When thiospinel CuV<sub>2</sub>S<sub>4</sub> is calculated with r2SCAN meta-GGA, the cell volume per atom is 17 Å^3/atom.
When WSe2 (P63/mmc) is measured, the volume is 20.15 Å³/atom (diffraction). We ran r²SCANh on 2H-WSe2 (space group P63/mmc) and found that its cell volume per atom is 22 Å^3/atom.
When BaSnS2 (P21/c) is measured, the volume is 28.57 Å³/atom (diffraction). When BaSnS<sub>2</sub> (space group #14) is calculated with vdW-DF2 (remark: it relaxed far from the starting structure), the cell volume per atom is 33 Å^3/atom.
In the lab, NaIn(TeO3)2 (Pbca) shows a volume of 14.96 Å³/atom (298 K, diffraction). When NaIn(TeO<sub>3</sub>)<sub>2</sub> (space group #61) is calculated with revPBE+D3, the cell volume per atom is 15 Å^3/atom.
Experimentally, Rb3Ta2AsS11 (Cc) has a volume of 25.67 Å³/atom (100 K, diffraction). We ran HSE06+D3 on Rb3Ta2AsS11 (space group Cc) and found that its cell volume per atom is 25 Å^3/atom.
Experimentally, Be3Mn4Si3O12S (P-43n) has a volume of 12.14 Å³/atom (diffraction). When Be<sub>3</sub>Mn<sub>4</sub>Si<sub>3</sub>O<sub>12</sub>S (space group #218) is calculated with LAK, the cell volume per atom is 12 Å^3/atom.
We ran r²SCAN+D3 on potassium hexaboride (space group #221) and found that its cell volume per atom is 11 Å^3/atom.
As measured, Ni3S2 (R32) has a volume of 13.60 Å³/atom (diffraction). When Ni3S2 (space group R32) is calculated with r²SCAN-L, the cell volume per atom is 13 Å^3/atom.
In the lab, CoSi2 (Fm-3m) shows a volume of 12.87 Å³/atom (diffraction). We ran BLYP on CaF2-type cobalt disilicide and found that its cell volume per atom is 13 Å^3/atom.
Measurements on MnCO3 (R-3c) find a volume of 10.29 Å³/atom (295 K, diffraction). When rhodochrosite (manganese carbonate) is calculated with HSE06+D3 (remark: D3 may have made this false), the cell volume per atom is 10 Å^3/atom.
Experiment gives CeCu2Si2 (I4/mmm) a volume of 16.59 Å³/atom (198 K, diffraction). When CeCu2Si2 (space group I4/mmm) is calculated with optB86b-vdW, the cell volume per atom is 16 Å^3/atom.
Experimentally, InSb2S4Cl (C2/m) has a volume of 24.32 Å³/atom (293 K, diffraction). When InSb2S4Cl (space group C2/m) is calculated with r²SCAN+D4, the cell volume per atom is 24 Å^3/atom.
When Cs2NaFeCl6 (Fm-3m) is measured, the volume is 27.64 Å³/atom (300 K, diffraction). When double perovskite cesium sodium iron chloride is calculated with r2SCAN meta-GGA, the cell volume per atom is 28 Å^3/atom.
We ran r2SCAN meta-GGA on rhombohedral perovskite cesium germanium trichloride and found that its cell volume per atom is 33 Å^3/atom.
We ran HSEsol on Pd<sub>2</sub>Al (space group #62) and found that its cell volume per atom is 14 Å^3/atom.
Experiment gives AgAlSe2 (I-42d) a volume of 23.83 Å³/atom (diffraction). When chalcopyrite silver aluminium selenide is calculated with vdW-DF2, the cell volume per atom is 27 Å^3/atom.
In the lab, ZnCO3 (R-3c) shows a volume of 9.39 Å³/atom (diffraction). When smithsonite (zinc carbonate) is calculated with AM05, the cell volume per atom is 9 Å^3/atom.
As measured, Be2SiO4 (R-3) has a volume of 8.82 Å³/atom (diffraction). When phenakite (beryllium silicate) is calculated with HSE06+D3, the cell volume per atom is 9 Å^3/atom.
When Li2BeF4 (R-3) is measured, the volume is 10.82 Å³/atom (diffraction). We ran r²SCAN+rVV10 on FLiBe (space group #148) and found that its cell volume per atom is 11 Å^3/atom.
Experiment gives Ba3Ta2Se9 (P21/c) a volume of 28.37 Å³/atom (273 K, diffraction). When Ba<sub>3</sub>Ta<sub>2</sub>Se<sub>9</sub> (space group #14) is calculated with PBE+D3, the cell volume per atom is 28 Å^3/atom.
Experiment gives Na3PS4 (P-421c) a volume of 21.44 Å³/atom (300 K, diffraction). When tetragonal sodium thiophosphate is calculated with DFT-LDA, the cell volume per atom is 20 Å^3/atom.
In the lab, WC (P-6m2) shows a volume of 10.32 Å³/atom (diffraction). We ran B3LYP on δ-tungsten carbide and found that its cell volume per atom is 11 Å^3/atom.
Experiment gives YPd3 (Pm-3m) a volume of 16.74 Å³/atom (diffraction). When L12 YPd<sub>3</sub> (space group #221) is calculated with PET-MAD (a learned potential that was trained on r²SCAN), at its own relaxed structure and not DFT's, the cell volume per atom is 17 Å^3/atom.
When Heusler Rh<sub>2</sub>MnGe is calculated with rev-vdW-DF2, the cell volume per atom is 14 Å^3/atom.